chalcopyrite-type zinc tin antimonide, +3% uniaxial strain along [100], other dimensions held; PET-OMat-S (machine-learned potential); strain energy per atom: 5.018 meV atom⁻¹; tension-positive uniaxial stress: 1.611 GPa
SbPOCl$_8$ (space group #62); r2SCAN+D3(BJ); lattice parameter a: 16.29 Å; lattice parameter b: 7.982 Å; c: 8.843 Å; density: 2.612 g/cc; mean NN distance: 2.077 Å; smallest first-neighbour distance of antimony: 2.172 Å [measured: a = 16.42, b = 8.06, c = 8.93 Å (diffraction, on the paper's own axes)]
TiFeO3 (space group Pm-3m); r²SCAN; net spin moment: 1.03 μB/atom
ZnIn2S2TeSe (space group P1); GGA-PBEsol; directional harmonic mean hole mass ⟨1/m$_h$*⟩⁻¹: 0.229 m_e; optical transition energy (median): 4.489 eV